Computed values

As measured, SrRuO3 (Pnma) has an ordered moment of 1.4 μB (for Ru, at a low temperature, by neutron diffraction, on a powder). According to PBEsol, SrRuO₃ (space group I4/mcm, no. 140) has a density of states N(E) averaged over approximately E_F ± 0.2 eV of 0.541 states/eV per atom, a spin polarization ratio near the Fermi energy of -18.87 % and a largest local magnetic moment (spin contribution) of 1.103 μ_B.

According to PBE, CoAuSn2 (space group P-3m1) has a heat of formation of 0.0 eV atom⁻¹.

According to PBE+D3(BJ), Mo2S3Se (space group P3m1) (+1.2% shear strain between [11-20] and [0001]) (remark: without LO-TO splitting) has a highest optical phonon frequency at Γ of 462 cm-1.

At the PBEsol level, In2GaAlO6 (space group P-6m2) shows an electron effective mass of 0.23 mₑ.

In the lab, Ag (P63/mmc) shows a volume of 17.81 Å³/atom (diffraction). At the SevenNet-l3i5 (machine-learned potential) level, hcp Ag (space group P6₃/mmc, no. 194) shows an average volume per atom of 18 Å³/atom.

According to rSCAN, Pd₄SiGe₃ (space group Pm, no. 6) (remark: doubtful: it includes the strain energy of another functional's geometry) has a heat of formation of -0.4 eV atom⁻¹.

According to PET-OMat-S (machine-learned potential), t-ZrO₂ (under uniaxial strain of -0.5% in the [110] direction) has a lowest ω_opt(Γ) (< 0 if imaginary) of 93.55 cm-1.

At the PET-OMAD-S (machine-learned potential) level, HfTi3O8 (space group Cm) (+2% biaxial strain in the (100) plane) shows an average volume per atom of 13 Å³/atom.

At the PBE+D3(BJ) level, Ga2AlBAs4 (space group Pm) shows a harmonic average of the effective mass of holes over crystal directions of 0.146 mₑ.

At the SevenNet-l3i5 (machine-learned potential) level, Sn₃NiTe₄ (space group R3m, no. 160) (remark: doubtful: it includes the strain energy of another functional's geometry) shows a heat of formation of -0.2 eV atom⁻¹.

At the LDA level, ScB7N8 (space group Imm2) (remark: doubtful: it includes the strain energy of another functional's geometry) shows a heat of formation of -1.0 eV atom⁻¹.

At the PBE level, SrIn2Ag (space group P4/mmm) (+3% uniaxial strain along [100], other dimensions held) (remark: doubtful) shows a strain energy per atom of 4.240 meV atom⁻¹.

According to PBEsol, LiRh₂As (space group Fm-3m, no. 225) (pressure: 6 GPa) has a density of states N(E) averaged over approximately E_F ± 0.2 eV of 0.518 states/eV per atom and a Fermi-surface average of v_F of 3.047 10⁵ m/s.

According to MACE-MPA-0 (machine-learned potential), TaNiAl (space group Cmmm) (remark: doubtful: it relaxed to a cell whose proportions differ from the given one's by over 8%) has a lowest ω_opt(Γ) (< 0 if imaginary) of 88.55 cm-1.

At the MACE-MPA-0 (machine-learned potential) level, CdZn₃O₄ (space group Amm2, no. 38) shows a heat of formation of -1.4 eV atom⁻¹.

According to PBE, PAsO₄ (space group Cmcm, no. 63) has a bulk modulus B_0 of 78 GPa.

According to PBE, LuAlTa₂O₈ (space group P2, no. 3) has a calculated minimum direct band gap of 3.823 eV.

According to PBE, GaAl₃O₆ (space group Cm, no. 8) (-1% (100) biaxial strain) has a longest Ga bond length in the first coordination shell of 2.069 Å and a relative change in the (100) interplanar spacing of 1.113 %.

As measured, Y2O3 (cubic, Ia-3) has a band gap of 5.6 eV. At the PBEsol0 level, A-type Y2O3 (space group P-3m1) shows a calculated energy band gap of 6.5 eV.

At the r2SCAN level, Sn₃Si₇ (space group R3m, no. 160) shows a calculated energy band gap of 0.3 eV.

At the PBEsol level, Sb₅Al₃P₄As₄ (space group P1, no. 1) shows a G_VRH of 15.20 GPa, an E_VRH of 36.94 GPa, a Poisson's ratio (Voigt–Reuss–Hill average) of 0.215, a longitudinal sound velocity v_l (polycrystalline) of 2.969 km s⁻¹, a transverse elastic wave velocity in the polycrystal of 1.789 km s⁻¹ and a Debye temperature Θ_D from the average sound velocity of 203.3 K.

According to PBE, GaAl₂As₂P (space group Cm, no. 8) has an average volume per atom of 23 Å³/atom.

At the PET-OMat-S (machine-learned potential) level, Zn₂Cd₃S₄Te (space group I-4m2, no. 119) (remark: without LO-TO splitting) shows a highest optical phonon frequency at Γ of 282 cm-1.

At the PBE level, Mo₂Ru₂CN₃ (space group P3m1, no. 156) shows a heat of formation of 0.2 eV atom⁻¹.

At the PBEsol level, Fe₄Ni₃ (space group Immm, no. 71) (-3.6% (001) biaxial strain, out-of-plane dimension fixed) shows a mean nearest-neighbor separation of 2.388 Å, a shortest bond length from Ni to its first coordination sphere of 2.388 Å and a longest Ni bond length in the first coordination shell of 2.549 Å.

According to HSEsol, Na₂O (space group Pn-3m, no. 224) (using the Ag₂O cell parameters) has a calculated energy band gap of 2.0 eV.

According to rev-vdW-DF2, Ti₂PtNiSi₂ (space group Pmn2₁, no. 31) (+1.5% (010) biaxial strain, out-of-plane dimension fixed) has a density of states N(E) averaged over approximately E_F ± 0.4 eV of 0.515 states/eV per atom.

According to r2SCAN, Ga₃Al₅As₈ (space group P3m1, no. 156) has an a of 4.001 Å, a lattice constant c of 26.34 Å, a D_calc of 4.289 g cm⁻³, a mean nearest-neighbor separation of 2.454 Å, a shortest bond length from As to its first coordination sphere of 2.451 Å and a longest As bond length in the first coordination shell of 2.466 Å.

According to PBEsol, ScCu₂GaO₄ (space group P-3m1, no. 164) (pressure: 3 GPa) (remark: without LO-TO splitting) has a highest optical phonon frequency at Γ of 761 cm-1.

At the PBE level, CrNiAl (space group Amm2) shows an average volume per atom of 13 Å³/atom.

At the PET-OMAD-S (machine-learned potential) level, ZrTaWSi6 (space group P2) (remark: without LO-TO splitting) shows a highest optical phonon frequency at Γ of 397 cm-1.

At the HSE06@PBE level, ZrSnSe₄ (space group I-4, no. 82) (+3% (110) biaxial strain) shows a calculated minimum direct band gap of 1.713 eV.